First-principles data

Calculations on CrPt5P (P4/mmm) with GGA-PBEsol (remark: doubtful) yield an E_MCA (positive: easy axis, negative: easy plane) of -0.261 meV per atom and a magnetocrystalline anisotropy energy density (positive for an easy axis) of -2.833 MJ/m³. Experiment gives CaO (Fm-3m) a bulk modulus of 111.2 GPa (powder). With PET-OMat-S (machine-learned potential), we obtain for rock salt calcium oxide an incompressibility of 108 GPa.